{"compound": "Pb2NbO2(SeO3)2Cl", "space_group": "P21", "system": "on the r2SCAN structure", "experiment": "Pb2NbO2(SeO3)2Cl (monoclinic): band gap = 3.67 eV", "method": "G0W0 from r²SCAN", "calculated energy band gap [eV]": 4.38}
{"compound": "cubic LuIr2", "space_group": "#227", "method": "r²SCANh", "E_form [eV per atom]": -0.90}
{"compound": "wurtzite CdS", "space_group": "#186", "system": "cell and ions relaxed in r2SCAN+rVV10", "experiment": "band gap = 2.4 eV (greenockite)", "method": "HSE06", "calculated Eg^dir [eV]": 2.23}
{"compound": "HoPO4", "space_group": "I41/amd", "method": "LDA", "remark": "the highest polar mode's", "TO phonon frequency at Γ [cm-1]": 1066}
{"compound": "LiSrBO3", "space_group": "P21/c", "experiment": "LiSrBO3 (P21/c): optical gap = 5.81 eV (powder, Gd-doped phosphor study, sol-gel, diffuse reflectance)", "method": "PBEsol", "calculated energy band gap [eV]": 4.48}
{"compound": "monoclinic Ti3O5(OH)2", "space_group": "#12", "experiment": "volume = 11.31 Å³/atom (300 K, diffraction)", "method": "optB88-vdW", "average volume per atom [Å^3/atom]": 11.7}
{"compound": "tetragonal BaMn2P2", "space_group": "#139", "method": "AM05", "bulk modulus K [GPa]": 92}
{"compound": "orthorhombic CrAs", "experiment": "CrAs (zincblende, F-43m): saturation moment per atom = 1.5 μB (film, 300 K, epitaxial on GaAs(001), field in plane, SQUID magnetometry)", "method": "B3LYP", "remark": "in its own antiferromagnetic order", "total magnetic moment per atom [μ_B/atom]": 0.00}
{"compound": "tetragonal UB4", "space_group": "#127", "experiment": "formation enthalpy = -245.6 kJ/mol (tetragonal, 298 K)", "method": "BEEF-vdW", "E_form [eV per atom]": -0.55}
{"compound": "orthorhombic Ag2GeS3", "space_group": "#36", "experiment": "smallest direct gap = 2.13 eV (powder, UV-vis diffuse reflectance)", "method": "SCAN", "calculated Eg^dir [eV]": 0.97}
{"compound": "orthorhombic KVO3", "space_group": "#57", "experiment": "a = 5.176, b = 10.794, c = 5.68 Å (diffraction, on the paper's own axes)", "method": "RPBE", "a-axis length [Å]": 5.564, "unit-cell parameter b [Å]": 11.495, "lattice constant c [Å]": 5.824}
{"compound": "alpha-Sb5O7I", "experiment": "volume = 19.20 Å³/atom (diffraction)", "method": "vdW-DF3-opt2", "average volume per atom [Å^3/atom]": 18.9}